Compound	Symmetry	Method	Remark	E_f [eV atom⁻¹]	observed
CsRbSiH₆	F4̄3m, no. 216	MACE-MPA-0 (machine-learned potential)	-	-0.24	-
2H-ScCuO₂	P6₃/mmc, no. 194	MS0	-	-2.55	-
PbGaAlTe₄	P4/nbm, no. 125	DFT (PBEsol)	-	-0.35	-
Zr₄GaGeC₂	P6̄m2, no. 187	AM05	-	-0.84	-
Mg3Sc2O6	R3m	DFT-LDA	doubtful: it includes the strain energy of another functional's geometry	-3.36	-
TaAu₃Al₂	P4/mmm, no. 123	DFT-LDA	-	-0.27	-
PbHfO3	P21/m	DFT (PBEsol)	-	-2.55	-
ordered Cd₀.₂₅Zn₀.₇₅Se₀.₅S₀.₂₅Te₀.₂₅	Cm, no. 8	DFT-LDA	-	-0.60	-
ZnIn2ZrN4	I-4	SevenNet-0+D3(BJ) (machine-learned potential)	-	-0.45	-
Li₃SbSe₃S	Cm, no. 8	rSCAN	doubtful: it includes the strain energy of another functional's geometry	-0.92	-
BaCO3	C2/m	SevenNet-0 (machine-learned potential)	-	-2.31	BaCO3 (witherite, Pnma): formation enthalpy -291.3 kcal/mol (single crystal, 298 K)
ordered ZrPTe₀.₅Se₀.₅	Imm2, no. 44	DFT (PBEsol)	-	-1.08	-
LaGa₂	P6/mmm, no. 191	optB88-vdW	-	-0.72	formation enthalpy -207 kJ/mol, or -0.7151 eV/atom (298.15 K, liquid gallium solution calorimetry)
Sn2Ge3	C2/m	HSE06 hybrid DFT	doubtful: it includes the strain energy of another functional's geometry	0.05	-
RuCo2Ga	Fm-3m	TPSS	-	-0.05	-
SrAlSnH	P3m1, no. 156	DFT (PBEsol)	-	-0.50	-
Hf₃Rh₃Ni₂B	P6̄2m, no. 189	HSE06 hybrid DFT	-	-0.93	-
ZrMoS₃Te	P3m1, no. 156	BEEF-vdW	doubtful	-0.86	-
Hg₃Zn₄Se₇	R3, no. 146	r2SCAN meta-GGA	-	-0.58	-
Tl2SrPb2Se4	C2/m	r2SCAN meta-GGA	-	-0.87	-
InBr2I	P63/mmc	DFT (PBEsol)	-	-0.48	-
Sc₂HfN₃	P3̄m1, no. 164	r²SCAN+SOC	-	-2.16	-
Ti₆CSb₂	P6̄2m, no. 189	DFT (PBEsol)	-	-0.54	-
ordered Cd₀.₂Zn₀.₈S₀.₂Se₀.₈	I4̄m2, no. 119	MS1	doubtful: it includes the strain energy of another functional's geometry	-0.67	-